First-principles data

Calculations on CdI2-type PtSe<sub>2</sub> (+1% (0001) biaxial strain) with vdW-DF-cx yield a lowest optical phonon at the zone centre (negative if imaginary) of 160.2 cm⁻¹.
Calculations on delafossite PdCoO<sub>2</sub> (R-3m, no. 166) (-4.5% strain applied along the [1-100] axis) with CHGNet 0.3.0 (machine-learned potential) yield a volume of 10.6 Å³/atom.
Experiment gives KI (Fm-3m) a volume of 43.78 Å³/atom (diffraction). With SevenNet-0 (machine-learned potential), we obtain for KI (Fm-3m, no. 225) a volume of 46.7 Å³/atom.
With DFT (r2SCAN), we obtain for SnSiGe<sub>2</sub> (Pm, no. 6) a lattice constant a of 7.149 Å, a lattice constant b of 4.121 Å, a lattice constant c of 10.12 Å, a density of 4.882 g/cm³, a mean distance to the nearest neighbour of 2.458 Å and a β of the conventional cell of 90.05 °.
In the lab, unstrained TeO2 (alpha-TeO2 (paratellurite), P41212) shows a smallest direct gap of 3.79 eV (powder, diffuse reflectance spectroscopy). With DFT (PBEsol), we obtain for alpha-TeO<sub>2</sub> (P4<sub>1</sub>2<sub>1</sub>2, no. 92) (-3.6% axial strain along [110] at fixed cross-section) a computed smallest direct gap of 2.728 eV.
With DFT (PBEsol), we obtain for Sn2Si3CGe4 (R3m) (at 6 GPa) a change in volume of -6.944 %.
Calculations on GeSnO<sub>2</sub> (P4mm, no. 99) with rev-vdW-DF2 yield a computed smallest direct gap of 1.993 eV.
With PBE+U, we obtain for NaMnRuO<sub>4</sub> (P4<sub>3</sub>22, no. 95) a magnetic moment of 0.29 μB/atom.
With DFT (PBE), we obtain for B2 RhAl (Pm-3m) a density of states within about 0.2 eV of the Fermi level of 0.290 states/eV per atom and a mean Fermi velocity of 5.496 10⁵ m/s.
Calculations on Fe<sub>4</sub>STe<sub>3</sub> (Pmm2, no. 25) with DFT (r2SCAN) yield a density of states within about 0.2 eV of the Fermi level of 0.624 states/eV per atom, a spin polarisation near the Fermi level of 24.04 % and a largest spin moment on one atom of 2.572 μB.
As measured, unstrained Li2GeTeO6 (R3) has a = 4.996, c = 14.335 Å (single crystal, 273 K, single-crystal X-ray diffraction). Calculations on Li<sub>2</sub>GeTeO<sub>6</sub> (R3, no. 146) (-0.5% (11-20) biaxial strain) with DFT (PBE) yield a lattice constant c of 13.18 Å, a density of 5.298 g/cm³, a mean distance to the nearest neighbour of 1.923 Å, a shortest distance from Ge to its first shell of neighbours of 1.886 Å, a longest distance from Ge to its first shell of neighbours of 1.975 Å and a strain normal to the (11-20) plane of 0.273 %.
With DFT (PBEsol), we obtain for ZrNb<sub>6</sub>N<sub>7</sub> (R-3m, no. 166) a computed band gap of 0.00 eV.